DFT (PBEsol) gives KPF6 in #148 (remark: without LO-TO splitting) an ω_max(Γ) of 794 cm⁻¹.
N12 gives Ru3W in #221 (remark: without LO-TO splitting) an ω_max(Γ) of 184 cm⁻¹.
HISS predicts that AlSb in #136 (on the lattice of GaSb) (remark: without LO-TO splitting) has an ω_max(Γ) of 354 cm⁻¹. Experimentally, unstrained AlSb (F-43m) has a highest zone-centre phonon of 319 cm⁻¹ (infrared reststrahlen reflectivity).
r2SCAN meta-GGA predicts that MoSbAs in #12 (remark: without LO-TO splitting) has an ω_max(Γ) of 261 cm⁻¹.